Calculated properties

With PET-OMAD-S (machine-learned potential), we obtain for ZrHfSi₂O₈ (space group C222, No. 21) (remark: without LO-TO splitting) a highest zone-center phonon of 887 cm⁻¹. When ZrHfSi2O8 (alloy, I41/amd) is measured, the highest zone-centre phonon is 1014 cm⁻¹ (Raman spectroscopy). Calculations on Ce₂YScO₆ (cerium yttrium scandium oxide) (space group P3m1, No. 156) with r²SCAN yield a magnetic moment of 0.20 μB per atom. With GGA-PBEsol, we obtain for PbZnSiSe4 (space group I-4) a hole mass (harmonic mean over directions) of 0.697 m_e. With PET-MAD-S 1.6 (machine-learned potential), we obtain for Ti₄NbN₅ (titanium niobium nitride) (space group R3̄m, No. 166) a lowest optical phonon at the zone centre (negative if imaginary) of 117.6 cm⁻¹. Calculations on Mg2CdZn2O5 (space group Imm2) with LDA yield a theoretical band gap of 0.87 eV. With GGA-PBE, we obtain for InAuO (indium gold oxide) (space group Cmme, No. 67) a density of states within about 0.2 eV of the Fermi level of 0.058 states/eV per atom. Calculations on fcc Co with GGA-PBEsol yield a density of states within about 0.2 eV of the Fermi level of 1.145 states/eV per atom, a mean Fermi velocity of 3.726 10⁵ m/s, a spin polarisation near the Fermi level of -73.67 % and a largest spin moment on one atom of 1.587 μB. Experimentally, Co (cubic close-packed (fcc), nanocrystalline, Fm-3m) has an ordered moment of 1.8 μB (film, 21.6 nm, for Co, 300 K, SQUID magnetometry). Calculations on the Ni-Sn-Bi compound Ni₃Sn₂Bi₂ (space group C2/m, No. 12) (+3% (001) biaxial strain) with GGA-PBEsol yield a density of states within about 0.2 eV of the Fermi level of 0.492 states/eV per atom, an energy relative to the unstrained cell of 13.55 meV/atom and a mean in-plane stress, positive in tension of 3.775 GPa. Calculations on rocksalt TiC (space group Fm3̄m, No. 225) (at 7.5 GPa) with AM05 (remark: without LO-TO splitting) yield a highest zone-center phonon of 571 cm⁻¹. Calculations on AuIn8Sb (space group C222) with SevenNet-l3i5 (machine-learned potential) yield a formation energy of -0.07 eV per atom. With SevenNet-l3i5 (machine-learned potential), we obtain for Zn₄STe₃ (space group Pmm2, No. 25) a shear modulus (Hill average) of 20.21 GPa, a Young's modulus (Hill average) of 53.36 GPa, a Poisson's ratio (Hill average) of 0.320, a longitudinal speed of sound in a polycrystal of 3.836 km/s, a transverse speed of sound in a polycrystal of 1.974 km/s and an elastic Debye temperature of 219.2 K. Calculations on chalcopyrite GaInP₂ (space group I4̄2d, No. 122) (-3% (001) biaxial strain) with PBEsol+D3 yield a theoretical band gap of 1.23 eV. Experiment gives unstrained Ga0.5In0.5P (alloy, F-43m) a band gap of 1.9 eV (298 K, direct, random alloy (disordered Ga/In)). Calculations on RbPtVF₆ (rubidium platinum vanadium fluoride) (space group Imma, No. 74) with PBE+U yield a largest spin moment on one atom of 1.850 μB. Calculations on B2 YZn (space group Pm-3m) with CHGNet 0.3.0 (machine-learned potential) yield a volume of 23.1 Å³ per atom. In the lab, YZn (Pm-3m) shows a volume of 22.90 Å³/atom (diffraction). With SevenNet-l3i5 (machine-learned potential), we obtain for CaCdZn4O6 (space group Cm) a bulk modulus of 108 GPa. With LDA, we obtain for Tl₂Cs₂I₃Cl₃ (space group R3m, No. 160) (-0.5% (0001) biaxial strain) a theoretical smallest direct gap of 0.787 eV. Calculations on Sr₂HfTaO₆ (strontium hafnium tantalum oxide) (space group P4/mmm, No. 123) with GGA-PBE yield a formation energy of -3.05 eV per atom. With PBE+D3(BJ), we obtain for HfCl4 (space group P2/c) (+0.75% biaxial strain in the (001) plane) an energy relative to the unstrained cell of -0.017 meV/atom and a mean in-plane stress, positive in tension of 0.140 GPa. Calculations on Ti4Si3Ge (space group P2/m) with rev-vdW-DF2 yield a density of states within about 0.2 eV of the Fermi level of 0.527 states/eV per atom. Calculations on HfSiO (space group P4/nmm, No. 129) with PBE+D3(BJ) yield an elastic constant C44 of 102.8 GPa and a Poisson's ratio (Hill average) of 0.239. Calculations on a sheet of VS₂ (vanadium sulfide) (biaxially strained in plane by -1.2%) with r²SCAN (remark: doubtful) yield a density of states within about 0.2 eV of the Fermi level of 0.338 states/eV per atom, a spin polarisation near the Fermi level of -10.71 % and a largest spin moment on one atom of 0.727 μB. With GGA-PBEsol, we obtain for WNiSi (tungsten nickel silicide) (space group Amm2, No. 38) a lattice constant a of 7.599 Å, a lattice constant b of 4.798 Å, a lattice constant c of 8.018 Å, a density of 12.30 g/cm³, a mean distance to the nearest neighbour of 2.412 Å and a shortest distance from Ni to its first shell of neighbours of 2.243 Å. With GGA-PBE, we obtain for Mg₂SiO₄ (space group P3̄m1, No. 164) a theoretical smallest direct gap of 2.958 eV. Experimentally, Mg2SiO4 (forsterite, Pnma) has a band gap of 8.7 eV (300 K, normal-incidence specular reflectance). With GGA-PBE, we obtain for MgGeO₃ (space group Cm, No. 8) a shortest distance from O to its first shell of neighbours of 1.733 Å and a longest distance from O to its first shell of neighbours of 2.200 Å. Calculations on HgZn₅S₆ (mercury zinc sulfide) (space group P3m1, No. 156) with mBJ yield an electron effective mass of 0.35 electron masses. With GGA-PBEsol, we obtain for Sr3Ir2O7 (space group Ccce) (+2% uniaxial strain along [100], other dimensions held) (remark: doubtful) a density of states within about 0.4 eV of the Fermi level of 0.518 states/eV per atom. With GGA-PBE, we obtain for TiGeSi (space group F222, No. 22) (ε_[001] = -1.5%, uniaxial) a density of states within about 0.2 eV of the Fermi level of 0.355 states/eV per atom and a uniaxial stress, positive in tension of -5.187 GPa. With vdW-DF-cx, we obtain for LaYO3 (space group P3m1) (at 10 GPa) a volume of 13.9 Å³ per atom. Calculations on BaSrZr₂O₆ (barium strontium zirconium oxide) (space group Pmm2, No. 25) with GGA-PBEsol yield a lattice constant a of 4.156 Å, a lattice constant b of 8.305 Å, a lattice constant c of 4.172 Å, a density of 5.806 g/cm³, a mean distance to the nearest neighbour of 2.212 Å and a shortest distance from Sr to its first shell of neighbours of 2.731 Å. Calculations on 1T-PdTe₂ (+1.12% shear, axes [11̄00] and [0001]) with optB88-vdW (remark: without LO-TO splitting) yield a highest zone-center phonon of 176 cm⁻¹. Calculations on the Mn-Co-Ni compound MnCoNi₆ (space group Pmm2, No. 25) with r²SCAN yield a density of states within about 0.2 eV of the Fermi level of 0.885 states/eV per atom, a spin polarisation near the Fermi level of -69.34 % and a largest spin moment on one atom of 3.538 μB. Calculations on the Fe-Pd-Ni compound FePdNi₂ (space group R3m, No. 160) (ε_[0001] = -2%, uniaxial) with EAM (force field) yield a volume of 12.1 Å³ per atom.